Calculated properties

In3Al2P5 (space group Imm2, #44), neutral Cu at an interstitial site (Cu_i), 30-atom supercell by GGA-PBE => calculated largest gap near E_F 1.420 eV, calculated energy separation between the highest filled and lowest empty states 0.000 eV [measured: In3Al2P5 (alloy, P63mc): band gap 2.23 eV (nanostructure, 300 K, photoluminescence)]